DFT results

AlYSi2O7 (C2, #5)
functional: SG4
hole mass (harmonic mean over directions): 2.482 m_e

RuTi3 (Cmcm, #63)
functional: r²SCAN
electron-phonon coupling constant λ: 0.552
electrons' mean free path at 300 K: 3.694 nm

Ca2SnO4 (calcium orthostannate) (Pbam, #55), (001) biaxial strain, ε = +1.5%
functional: rigid-ion Morse (force field)
remark: without LO-TO splitting
highest zone-center phonon: 706 cm-1

NbTa2GeSi5 (C2, #5)
functional: PET-OMat-S (machine-learned potential)
formation energy: -0.45 eV/atom

Eu2O2Se (P-3m1, #164), uniaxially strained by -3% along [11-20], zero transverse strain
functional: PBEsol
calculated band gap: 0.00 eV

SnCdPAs (I212121, #24), (100) biaxial strain, ε = +2%
functional: r²SCAN
volume: 27.3 Å³/atom

Ba4AsCl5 (Immm, #71)
functional: LDA
calculated band gap: 1.39 eV

Hg3Se2Te (C2, #5)
functional: r²SCAN
remark: without LO-TO splitting
highest zone-center phonon: 228 cm-1

SbF3 (Cmcm)
functional: PBEsol+D3(BJ)
volume: 13.5 Å³/atom
measured: SbF3 (Ama2): volume 16.76 Å³/atom (diffraction)

TiZr2TaN4 (Pmm2, #25), at the lattice parameters of HfZr2TiN4
functional: PBEsol
density of states within about 0.2 eV of the Fermi level: 0.380 states/eV per atom

AgSbSe (Pmn21, #31)
functional: rev-vdW-DF2
formation energy: -0.04 eV/atom

NiCs2Br5 (I4mm, #107)
functional: PBE0
remark: doubtful: the step to a band edge, which was taken from another method's bands, may not hold here
calculated band gap: 1.83 eV

SrHgSn (P63mc), +2% uniaxial strain along [0001]
functional: LDA
density of states within about 0.2 eV of the Fermi level: 0.142 states/eV per atom
energy relative to the unstrained cell: 1.643 meV/atom
uniaxial stress, positive in tension: 0.951 GPa

YNi2GeAs (I4mm)
functional: PBEsol
bulk modulus: 133 GPa

Pb2HgI4 (C2/m, #12)
functional: DD-RSH-CAM
calculated band gap: 3.16 eV

AlLa3O (Pm-3m, #221)
functional: HSE06
density of states within about 0.2 eV of the Fermi level: 0.385 states/eV per atom

Cu2ZnSiS4 (Pmn21)
functional: GW (G0W0@r2SCAN)
calculated band gap: 2.28 eV
measured: band gap 3.04 eV (orthorhombic, wurtzite-derived)

Al2ZnSeS3 (Cm, #8)
functional: HSE06
calculated band gap: 3.56 eV

AlMn4Nb (F-43m, #216)
functional: PBEsol
lowest optical phonon at the zone centre (negative if imaginary): 164.5 cm⁻¹

PbTi3B (Pm-3m, #221)
functional: PET-OMat-S (machine-learned potential)
remark: without LO-TO splitting
highest zone-center phonon: 658 cm-1

ordered Sn0.5Ge0.5O (P21, #4)
functional: rMS-RPBEl
calculated band gap: 1.95 eV

Al6P2AsSb3 (P3m1, #156)
functional: PET-OMat-S (machine-learned potential)
lowest optical phonon at the zone centre (negative if imaginary): 35.35 cm⁻¹

CdCuAgGeSeS3 (P1, #1)
functional: PBEsol
volume: 21.5 Å³/atom

BaCu2In (Pmma)
functional: PBEsol
density of states within about 0.4 eV of the Fermi level: 0.580 states/eV per atom
shear modulus (Hill average): 20.01 GPa
Young's modulus (Hill average): 52.50 GPa
highest zone-centre vibration of the computed cell: 207.8 cm⁻¹
Poisson's ratio (Hill average): 0.312
longitudinal speed of sound in a polycrystal: 3.237 km/s

CaGe3S4 (Pm, #6), (010) biaxial strain, ε = -2.4%
functional: r2SCAN+rVV10
remark: doubtful: this method may have relaxed the cell to another structure than the given one
calculated band gap: 0.76 eV

Sr2CAs2ClBr (Cm, #8), uniaxially strained by -1.5% along [010], zero transverse strain
functional: mTASK
calculated band gap: 1.98 eV

K2Rb2CsH5 (C2/m, #12)
functional: PBEsol
bulk modulus: 12 GPa

LaAg2InO4 (P-3m1)
functional: PBEsol
volume: 17.0 Å³/atom

MoVTiTe6 (Cm, #8)
functional: MACE-MPA-0 (machine-learned potential)
remark: doubtful: it includes the strain energy of another functional's geometry
energy of mixing from V2MoTe6 and Ti2MoTe6 in the C2/m structure: 15.97 meV/atom

AgYS2 (C2, #5)
functional: PBEsol
static dielectric constant: 16.3

AuAg2Hf (I4/mmm, #139)
functional: WC
lowest optical phonon at the zone centre (negative if imaginary): 109.5 cm⁻¹

Ni4PtPd3Ge2Si2 (I4mm, #107)
functional: r2SCAN+rVV10
density of states within about 0.4 eV of the Fermi level: 0.184 states/eV per atom
energy of mixing from Pt2Ni2GeSi and Pd2Ni2GeSi in the P4mm structure: -2.097 meV/atom